According to r2SCAN, Ga3Hf2Ir3Mg3Ti [Imm2] (+2.4% biaxial strain parallel to (001)) (remark: without LO-TO splitting) has an ω_max(Γ) of 354 cm-1.

At the r2SCAN+D3(BJ) level, CdI2-type HfSe2 (applied [1-100]–[11-20] shear of +1.2%) (remark: without LO-TO splitting) shows an ω_max(Γ) of 223 cm-1.

According to PBEsol, Ba2BiO6Sb [R-3] (+2% biaxial strain parallel to (0001)) (remark: without LO-TO splitting) has an ω_max(Γ) of 630 cm-1.

According to PET-OMAD-S (machine-learned potential), TaSi2 [Cmcm] (on the lattice of HfSi2) (remark: without LO-TO splitting) has an ω_max(Γ) of 390 cm-1.

According to PBEsol, Ga2GeO4 [Ama2] (-1% biaxial strain parallel to (010)) (remark: without LO-TO splitting) has an ω_max(Γ) of 818 cm-1.

According to PBEsol, Al2BeP4Si [I-42m] (remark: without LO-TO splitting) has an ω_max(Γ) of 550 cm-1.

At the PET-OMAD-S (machine-learned potential) level, HgPb3Se3Te [R3m] (at 6 GPa) (remark: without LO-TO splitting) shows an ω_max(Γ) of 159 cm-1.

At the MACE-MPA-0 (machine-learned potential) level, La4O4Pb3Si [I4mm] (remark: without LO-TO splitting) shows an ω_max(Γ) of 463 cm-1.

At the r2SCAN level, AgBa2 [I4/mmm] (remark: without LO-TO splitting) shows an ω_max(Γ) of 87 cm-1.

According to PET-OMAD-S (machine-learned potential), Na2MgZrTe4 [P2/m] (remark: without LO-TO splitting) has an ω_max(Γ) of 223 cm-1.

At the r2SCAN level, YGaF6 [R-3] (remark: without LO-TO splitting) shows an ω_max(Γ) of 626 cm-1.

According to r2SCAN, C4Si2TiV [P3m1] (remark: without LO-TO splitting) has an ω_max(Γ) of 853 cm-1.

According to Stillinger-Weber (force field), Hg5Se3Te2 [R3m] (remark: without LO-TO splitting) has an ω_max(Γ) of 209 cm-1.

At the r2SCAN level, Cd2Zn3Se4Te [R3m] (on the lattice of Mg2Zn3Se4Te) (remark: without LO-TO splitting) shows an ω_max(Γ) of 241 cm-1.

At the PBEsol level, CsRbAuBi [Ama2] (remark: without LO-TO splitting) shows an ω_max(Γ) of 150 cm-1.

According to PBEsol, TiIrSi [Pnma] (remark: without LO-TO splitting) has an ω_max(Γ) of 458 cm-1.

According to PET-OMAD-S (machine-learned potential), ZrTaV2Ge2 [P4mm] (remark: without LO-TO splitting) has an ω_max(Γ) of 305 cm-1.

At the MACE-MPA-0 (machine-learned potential) level, Al2BaBi2O7 [R32] (+1.5% biaxial strain parallel to (0001)) (remark: without LO-TO splitting) shows an ω_max(Γ) of 881 cm-1.

At the PET-OMat-S (machine-learned potential) level, HfZr3Pt2 [P4mm] (remark: without LO-TO splitting) shows an ω_max(Γ) of 222 cm-1.

According to PBEsol, Ba3Cl2N4Sr [P1] (remark: without LO-TO splitting) has an ω_max(Γ) of 1310 cm-1.

According to r2SCAN, NiCo5 [P2/m] (on the lattice of NiCu5) (remark: without LO-TO splitting) has an ω_max(Γ) of 255 cm-1.

At the r2SCAN level, C4GeSi3Sn2 [P3m1] (ε_[11-20] = -0.5%, uniaxial) (remark: without LO-TO splitting) shows an ω_max(Γ) of 820 cm-1.

In the lab, IRb (Fm-3m) shows a highest zone-centre phonon of 76 cm⁻¹ (film, far-infrared transmission). According to PET-OMAD-S (machine-learned potential), IRb [P6_3/mmc] (remark: without LO-TO splitting) has an ω_max(Γ) of 87 cm-1.

At the HSE06 level, Ta2Pt [I4/mmm] (remark: without LO-TO splitting) shows an ω_max(Γ) of 175 cm-1.